formula  symmetry  system  method  remark  ionization potential (IP) [eV]  measured
Cs₃HF₂ (001)  Immm  19.2 Å thick  SCAN  -  3.0  -
In₄TeSeS₂  Cm  2D sheet, 1 monolayer  vdW-DF-cx  doubtful  5.6  -
PbS  -  sheet  WC  -  4.3  -
W₂MoTe₃SSe₂  -  2D sheet  r2SCAN  doubtful  5.0  -
PbSnO₂  -  2D sheet  PBE  -  4.6  -
ferroelectric LiNbO3  R3c  (11-20) surface, 7.7 Å film  HSE06@PBE  -  8.3  -
GeSb2Se2Te2  R3m  sheet, 2 layers  HSE06  doubtful  5.9  -
Bi₂Te₃  R3̄m  2D sheet, thickness of 2 layers  PBE+D3(BJ)  -  5.0  Bi2Te3 (R-3m): ionisation energy = 5.3 eV (photoemission threshold)
SC16 GaAs (110)  Pa3̄  12.2 Å thick  LDA  -  4.8  GaAs (F-43m): ionisation energy = 5.47 eV ((110) face)
AlBN₂ (112̄0)  P3m1  7.1 Å thick  LDA  -  5.3  -
MgO (110)  -  8.9 Å thick  HSE06@PBE  -  6.0  MgO (Fm-3m): ionisation energy = 9.1 eV (UPS)
MoSeTe  Cm  2D sheet, thickness of 2 layers  HSE06@PBE  doubtful  4.9  -
ZnSnO₃ (100)  C2/m  12.6 Å thick  PBE  -  6.2  -
InGaSe₂  R3m  2D sheet, thickness of 4 layers  PBE+D3(BJ)  doubtful  4.9  -
SiP  C2/m  2D sheet, 1 monolayer  rVV10  -  5.9  -
PbSiC₂ (112̄0)  P3m1  6.8 Å thick  LDA  -  4.9  -
Hf₂Sn₂TeS₃Se₄  -  2D sheet  PBE  -  5.9  -
Sr₃As₄ (010)  Fdd2  8.9 Å thick  HSE06@PBE  -  3.6  -
CoC2N2S2  C2/m  sheet, 1 layer  r2SCAN+rVV10  -  5.2  -
BaPSe₃ (010)  P2₁/c  8.1 Å thick  HSE06  doubtful: the step to a band edge, which was taken from another method's bands, may not hold here  4.6  -
HfSSe  -  2D sheet  HSEsol  -  6.3  -
LaTeF (100)  P4/nmm  4.3 Å thick  HSE06  -  5.9  -
delta-GaSe  P6₃mc  2D sheet, 1 monolayer  HSE06@PBE  -  6.2  GaSe (phase not stated): ionisation energy = 5.4 eV
Rh2O3(II)-type In₂O₃ (010)  -  5.6 Å thick  HSE06@PBE  -  7.6  In2O3 (Ia-3): ionisation energy = 8.15 eV
CdZnS₂ (112̄0)  P3m1  3.9 Å thick  LDA  -  6.4  -
InN (112̄0)  -  5.3 Å thick  PBE+D4  -  5.2  -
CdZnO₂ (112̄0)  P3m1  5.2 Å thick  PBEsol+D3(BJ)  -  5.9  -
SnSeS  -  2D sheet  PBEsol  doubtful  6.3  -
Sc₂GaN₃ (101̄0)  P3̄m1  5.4 Å thick  PBEsol  -  5.2  -
SnGe (112̄0)  P3m1  H-terminated 6.5 Å slab  LDA  -  4.8  -
CdCl₂  R3̄m  2D sheet, thickness of 3 layers  rev-vdW-DF2  -  8.1  -
TlInSe₂ (101)  I4/mcm  7.6 Å thick  HSE06  -  5.2  -